First-principles data

- gallium(II) oxide (GaO) [Immm, No. 71]: r2SCAN meta-GGA length of lattice vector a 3.310 angstrom, unit cell dimension b 3.949 angstrom, c lattice constant 8.243 angstrom, calculated density 5.285 g/cm^3, nearest-neighbor distance averaged over all atoms 1.955 angstrom, smallest first-neighbour distance of oxygen 1.955 angstrom
- Cu2GaBTe2Se2 [C2]: HSE06 hybrid DFT E_f -0.28 eV/atom
- zinc monoxide (ZnO), +2.4% biaxial strain parallel to (10-10): DFT (PBEsol) E(ε) − E(0) 7.914 meV atom⁻¹, average in-plane stress (σxx + σyy)/2 (tensile > 0) 4.548 GPa
- Sn2HfO4 [P42/mbc]: DFT (PBEsol) lowest zone-center optical phonon frequency (negative if imaginary) 42.70 cm⁻¹
- Co4AlIn2Ge [Pmmm, No. 47]: DFT (PBEsol) magnetization M 0.23 μB/atom
- PdNi2Al [P4/mmm, No. 123], ε_[001] = -1%, uniaxial: HISS DOS near EF (about ±0.2 eV) 0.283 states/eV per atom, spin polarization P close to the Fermi level -3.56 %, largest on-site spin moment 1.006 μB, E(ε) − E(0) 67.33 meV atom⁻¹, σ_uniaxial (tensile > 0) 7.097 GPa
- Ba3SiO [Imma, No. 74], 3 GPa: r2SCAN meta-GGA calculated smallest direct gap 0.147 eV
- BaAl2 [Fd-3m, No. 227]: OFR2 DOS near EF (about ±0.2 eV) 0.549 states/eV per atom
- chalcopyrite ZnGeSb2 [I-42d]: DFT (PBEsol) G_VRH 27.65 GPa, Hill Young's modulus EH 70.48 GPa, elastic stiffness coefficient c11 77.78 GPa, elastic stiffness coefficient c12 39.32 GPa, elastic stiffness coefficient c13 39.27 GPa, elastic stiffness coefficient c33 77.70 GPa
- TiZr [P2_1/m, No. 11], lattice fixed to that of TiTa: WC (remark: doubtful) average band velocity magnitude at EF 2.509 10⁵ m/s
- CGSe (CuGaSe2) [P3m1, No. 156]: r2SCAN+SOC mean atomic volume 22.1 Å3/atom; vs measured: CuGaSe2 (I-42d): volume = 21.76 Å³/atom (293 K, diffraction)
- Ag2InAlS2Se2 [C2, No. 5]: DFT (PBEsol) mh* (harmonic average over directions) 0.388 m₀, G_VRH 16.31 GPa, Hill Young's modulus EH 44.97 GPa, Poisson's ratio (Hill) 0.379, longitudinal wave speed cL in a polycrystal 4.066 km/s